Calculated properties

HISS predicts that a Cs2Sb(010) slab (space group Pnma, No. 62) (slab thickness = 9.5 Å) (remark: doubtful) has an ionization potential of 1.35 eV. HSEsol predicts that a two-dimensional crystal of Bi2Sb4SeTe8 (space group C2/m, No. 12) (layer count 2) has an ionization potential of 5.15 eV. HISS+SOC predicts that a PtZnLa2O6(11-20) slab (space group R-3, No. 148) (slab thickness = 11.4 Å) has an ionization potential of 6.97 eV. HSE06 predicts that the (010) surface of YScInN3 (space group Pmmn) (9.4 Å film) has an ionization potential of 4.27 eV. r²SCAN predicts that a HgCd2S2Te(010) slab (space group Imm2, No. 44) (slab thickness = 12.9 Å) has an ionization potential of 5.31 eV. Experimentally, the (110) surface of ZnTe (F-43m) has an ionisation energy of 5.76 eV ((110) face). HSE06@PBE gives the (110) face of ZnTe (zinc telluride) (slab thickness = 12.8 Å) an ionization potential of 5.64 eV. optB88-vdW gives a SnPbSe2(11-20) slab (space group R-3m, No. 166) (slab thickness = 8.5 Å) an ionization potential of 4.55 eV. HSE06 gives a CdBaOS(11-20) slab (space group P63mc, No. 186) (slab thickness = 4.2 Å) an ionization potential of 5.18 eV. HISS+SOC gives the (100) face of Sr3As2 (strontium arsenide) (space group Immm, No. 71) (slab thickness = 9.1 Å) an ionization potential of 3.03 eV. PBEsol gives an AlCuSSe(010) slab (space group Cc, No. 9) (slab thickness = 7.6 Å) an ionization potential of 5.48 eV. HSEsol gives a sheet of PtSe2 (space group R-3m) (2 layers) (remark: doubtful: this k-mesh is coarse for a metal) an ionization potential of 5.81 eV. r²SCAN predicts that an AuCuCs2I6(100) slab (space group I4/mmm, No. 139) (slab thickness = 12.1 Å) has an ionization potential of 5.73 eV. PBEsol gives an ordered Sc0.8Ga0.2N(001) slab (space group Immm, No. 71) (slab thickness = 7.8 Å) an ionization potential of 3.17 eV. MS0 predicts that a Li2NaSb(110) slab (space group Fm-3m, No. 225) (slab thickness = 7.2 Å) has an ionization potential of 3.98 eV. PBEsol gives a sheet of Ge2STe (remark: doubtful) an ionization potential of 4.28 eV. HSE06 gives the (001) face of Ag2Se (silver selenide) (space group Pnma, No. 62) (slab thickness = 13.8 Å) an ionization potential of 5.62 eV. r²SCAN predicts that tellurium replacing iodine (Te_{I}) (site 2 of 2) in a sheet of Bi2SSeI2 (site fraction 1/12) (remark: doubtful) has an ionization potential of 6.32 eV. r²SCAN predicts that a MnCs2Cl6(110) slab (space group Fm-3m, No. 225) (slab thickness = 7.2 Å) has an ionization potential of 7.11 eV. HSE06 gives a BaAs2P(001) slab (space group C2/m, No. 12) (slab thickness = 4.5 Å) an ionization potential of 2.60 eV. HSE06 predicts that a RhKTe2(10-10) slab (space group P-3m1, No. 164) (slab thickness = 14.1 Å) has an ionization potential of 4.28 eV. LDA predicts that a neutral hydrogen monovacancy (V_{H}) in a sheet of H3OBr (cell size N_atoms = 35) (remark: doubtful) has an ionization potential of 7.44 eV. r²SCAN predicts that an ordered Cd0.5Hg0.5S0.25Te0.75(010) slab (space group Cm, No. 8) (slab thickness = 11.2 Å) has an ionization potential of 5.43 eV. r²SCAN gives the (100) face of Ag3AsS4 (silver thioarsenate) (space group Pmn21, No. 31) (slab thickness = 7.7 Å) an ionization potential of 6.01 eV. HISS predicts that the (11-20) surface of NaScS2 (space group R-3m) (3.7 Å film) has an ionization potential of 6.87 eV.